DFT results

[HSE06 hybrid DFT] HfTiZr4Si4 (P4/m), -2% biaxial strain in the (001) plane: density of electronic states g(E) within roughly 0.2 eV on either side of the Fermi level = 0.644 states/eV per atom, energy relative to the unstrained structure = 14.12 meV atom⁻¹, average in-plane normal stress (+ tensile, − compressive) = -6.193 GPa
[r2SCAN meta-GGA] VNbLi₂S₄ (P6̄m2, #187), fixed Li₂NbVSe₄ cell: incompressibility = 43 GPa
[HSE06 hybrid DFT] Zn₅CdO₆ (P3m1, #156), fixed CuZn₅O₆ cell: computed smallest direct gap = 1.662 eV
[HSE06+D3(BJ)] Te2AsPCl2 (Cm): incompressibility = 26 GPa
[PBEsol+DMFT] PbTi₄SiN₂ (P6̄m2, #187): largest long-lived d-shell local moment in the paramagnetic state = 0.162 μ_B, largest unscreened (instantaneous) d-shell local moment = 1.577 μ_B, mass enhancement m*/m = 1.204
[DFT-LDA] C4H8N10S8 (P-1): atomic volume = 12 Å3/atom
[HSE06+D3] Ge₁₀H₁₆O₅ (P1, #1), P = 2 GPa: atomic volume = 13 Å3/atom
[evGW@r2SCAN] GaAgMg₂SeO₃ (Cm, #8): computed bandgap energy = 2.5 eV
[r2SCAN meta-GGA] cubic WO₃, P = 10 GPa (remark: doubtful): average electron effective mass = 0.26 m0 [experiment: WO3 (P21/c) at ambient pressure: electron mass = 0.9 m_e (298 K, approximate value)]
[SCAN] cubic perovskite PbCsCl₃, -3% (001) biaxial strain: average electron effective mass = 0.26 m0
[PBEsol+DMFT] Zn₂CuMgO₄ (I4̄2m, #121), fixed MgCdZn₂O₄ cell: largest long-lived d-shell local moment in the paramagnetic state = 0.954 μ_B, largest unscreened (instantaneous) d-shell local moment = 0.980 μ_B
[vdW-DF-C09] Al₂B₃N₃P₂ (R3m, #160): density of electronic states g(E) within roughly 0.2 eV on either side of the Fermi level = 0.129 states/eV per atom
[PET-OMAD-S (machine-learned potential)] W₅As₄ (I4/m, #87): VRH shear modulus G = 92.46 GPa, E_VRH = 236.0 GPa, C11 = 310.6 GPa, C12 = 118.4 GPa, C13 = 116.7 GPa, C33 = 261.9 GPa
[OFR2] InB₃N₃Sb (Cm, #8) (remark: doubtful: it includes the strain energy of another functional's geometry): formation energy from the elements = -0.8 eV per atom
[r2SCAN meta-GGA] TiNiGe (P-6m2): C13 = 106.7 GPa, C33 = 206.6 GPa, C44 = 81.82 GPa, Hill-averaged Poisson ratio = 0.289, longitudinal sound velocity v_l (polycrystalline) = 6.171 km s⁻¹, transverse elastic wave velocity in the polycrystal = 3.362 km s⁻¹
[vdW-DF] InCd₂LiSe₄ (I4̄2m, #121), +3% (001) biaxial strain: orientationally averaged effective hole mass (harmonic average) = 0.372 m0
[r2SCAN meta-GGA] D024 TiPt3 (P63/mmc), -2% biaxial strain in the (0001) plane: ε_zz (z normal to the (0001) plane) = 1.663 %
[HSE06+D3(BJ)] ZrSe₃ (P2₁/m, #11): computed bandgap energy = 1.0 eV [experiment: band gap = 1.1 eV (single crystal, 295 K, optical absorption)]
[HSE06+D3(BJ)] C₁₄H₁₂Ag₂F₆N₄O₄ (P1̄, #2): computed bandgap energy = 4.3 eV
[r2SCAN+rVV10] GeAt2 (P63mc): orientationally averaged effective hole mass (harmonic average) = 1.069 m0
[r2SCAN meta-GGA] Ag4Mg5Tl (P4/mmm): computed bandgap energy = 0.0 eV
[r2SCAN meta-GGA] WTa₂Hf₃N₆ (P3m1, #156), under uniaxial strain of -1.5% in the [112̄0] direction: density of electronic states g(E) within roughly 0.4 eV on either side of the Fermi level = 0.298 states/eV per atom, energy relative to the unstrained structure = 3.707 meV atom⁻¹, uniaxial stress σ (positive in tension) = -7.374 GPa
[SevenNet-l3i5 (machine-learned potential)] IrCs₂F₆ (P3̄m1, #164): VRH shear modulus G = 4.53 GPa, E_VRH = 12.47 GPa, C11 = 33.18 GPa, C12 = 15.15 GPa, C13 = 10.36 GPa, C33 = 19.58 GPa
[HSE06 hybrid DFT] Cs₂SCl₄Br₂ (I4/mmm, #139): incompressibility = 9 GPa
[r2SCAN meta-GGA] SnAuP (C2, #5): formation energy from the elements = -0.1 eV per atom
[HSE06+D3] ordered TiBr₂.₅I₀.₅ (Amm2, #38): ρ = 4.108 g/cm³, avg. NN distance r_NN = 2.568 Å, unit-cell edge length a = 6.036 Å, b-axis lattice constant = 11.77 Å, cell length c = 7.079 Å, average I-site bond length (2 nearest neighbors) = 2.812 Å
[Stillinger-Weber (force field)] ordered ZnS₀.₂₅Se₀.₇₅ (Pmc2₁, #26): atomic volume = 22 Å3/atom
[r2SCAN meta-GGA] InFe₂Hf₂ (P4/mbm, #127) (remark: doubtful): formation energy from the elements = -0.2 eV per atom
[WC] wurtzite CdTe: C33 = 71.86 GPa, C44 = 11.68 GPa, Hill-averaged Poisson ratio = 0.350, longitudinal sound velocity v_l (polycrystalline) = 3.209 km s⁻¹, transverse elastic wave velocity in the polycrystal = 1.540 km s⁻¹, Θ_D (elastic) = 159.2 K [experiment: CdTe (F-43m): Poisson's ratio = 0.4, Debye temperature = 160 K (calorimetric, limit T to 0 K); CdTe (zincblende, F-43m): longitudinal speed of sound = 3.4 km/s (300 K), transverse speed of sound = 1.7 km/s (300 K)]
[mBJ] MnK₂GeF₆ (R3̄, #148), +2% (0001) biaxial strain: max. atomic spin moment m_s = 4.627 μ_B
[r2SCANh] ordered SnSe₀.₅Te₀.₅ (Pmn2₁, #31), under uniaxial strain of +0.8% in the [100] direction: computed bandgap energy = 1.0 eV
[r2SCAN meta-GGA] Zr5Te4 (I4/m), -3% biaxial strain in the (001) plane: atomic volume = 24 Å3/atom [experiment: unstrained Zr5Te4 (I4/m): volume = 24.74 Å³/atom (293 K, diffraction)]